Simulation summary

IrNiSn4 in P4/mmm by r²SCAN -> formation energy -0.22 eV/atom
Ta3W5 in P4/mmm by GGA-PBEsol -> average volume per atom 16.3 Å³ per atom
Zn4P2IBr in I-4 by LDA -> computed direct gap Eg,dir 1.637 eV
bismuth selenobromide in P6_3mc, ε_biax = +0.75% in the (0001) plane by HSE06+D3 (remark: without LO-TO splitting) -> top zone-centre optical mode 189 1/cm [lab value: BiSeBr (Pnma): highest zone-centre phonon = 180 cm⁻¹ (film, Raman)]
AlLu2Pt2 in Immm by r²SCAN (remark: without LO-TO splitting) -> top zone-centre optical mode 343 1/cm
AlSiTi in P-62m, lattice fixed to that of ScAlSi by HSE -> DOS near EF (about ±0.2 eV) 0.612 states/eV per atom
CGe4Si in P3m1 by PET-MAD-S 1.6 (machine-learned potential) -> elastic modulus C44 47.25 GPa, polycrystalline Poisson's ratio ν (Hill average) 0.250, empirically predicted hardness HV 7.861 GPa, aggregate compressional wave velocity VP 5.645 km s⁻¹, polycrystalline shear wave velocity 3.259 km s⁻¹, Debye temperature from elastic constants 406.1 K
delafossite silver aluminate in R-3m by HSE (remark: doubtful: it includes the strain energy of another functional's geometry) -> formation energy -2.07 eV/atom
CdMgSe4Zn2 in Amm2 by MACE-MPA-0 (machine-learned potential) -> average volume per atom 26.1 Å³ per atom
GeSi5Sn6 in Cm by SCAN+rVV10 -> hole effective mass mh* harmonically averaged over directions 0.071 m0
AlBiTe3 in P2_1/m by GGA-PBEsol (remark: without LO-TO splitting) -> top zone-centre optical mode 293 1/cm
Zn3Al2S5Se in R3, -0.5% biaxial strain in the (0001) plane by r²SCAN -> computed band-gap energy 2.95 eV
CoIrPt8 in P4/m by r²SCAN -> density 20.26 g/cm^3, avg. NN distance rNN 2.724 Å, a-axis lattice constant 6.168 Å, unit-cell edge length c 3.903 Å, mean interatomic distance between cobalt and its 12 nearest neighbouring atoms 2.733 Å, mean interatomic distance between iridium and its 12 nearest neighbouring atoms 2.773 Å
MoTi in Imma by r²SCAN -> density 7.476 g/cm^3, avg. NN distance rNN 2.667 Å, a-axis lattice constant 3.169 Å, cell length b 4.468 Å, unit-cell edge length c 9.026 Å, average Ti-site bond length (14 nearest neighbors) 2.936 Å
Cu2LaNi3 in P6/mmm, ε_biax = +2.4% in the (0001) plane by HSE -> DOS near EF (about ±0.2 eV) 0.315 states/eV per atom, strain energy 11.82 meV atom⁻¹, mean in-plane normal stress in the tension-positive convention 5.048 GPa
Hg2Mg2Se3Te in R3m, ε_biax = +1% in the (11-20) plane by MACE-MPA-0 (machine-learned potential) -> min. optical phonon freq. at Γ (imag. as negative) 20.93 1/cm
Ag3As11 in Cm by r²SCAN -> average volume per atom 25.0 Å³ per atom
InGa2As3 in C2/m by GGA-PBEsol (remark: without LO-TO splitting) -> top zone-centre optical mode 261 1/cm
α-nitrogen in Pa-3, under 4.5 GPa pressure by PBEsol+D3(BJ) (remark: without LO-TO splitting) -> top zone-centre optical mode 2373 1/cm [lab value: N2 (Pa-3) at ambient pressure: highest zone-centre phonon = 2328 cm⁻¹ (Raman)]
diniobium nitride in P4_2/mnm by HSE -> computed band-gap energy 0.00 eV [lab value: Nb2N (phase not stated): band gap = 0 eV (a metal, no gap)]
Ga3Al2P2Sb3 in R3m by r²SCAN -> formation energy -0.34 eV/atom
CGa2O in R-3m by MACE-MPA-0 (machine-learned potential) -> elastic modulus C11 185.4 GPa, elastic modulus C12 188.3 GPa, elastic modulus C13 90.97 GPa, elastic modulus C33 275.1 GPa, elastic modulus C44 8.67 GPa
palmierite-type Ba3Nb2O8, ε_biax = -3% in the (10-10) plane by DSH -> computed band-gap energy 7.63 eV
AlC2 in P6/mmm, lattice fixed to that of AlB2 by r²SCAN (remark: without LO-TO splitting) -> top zone-centre optical mode 342 1/cm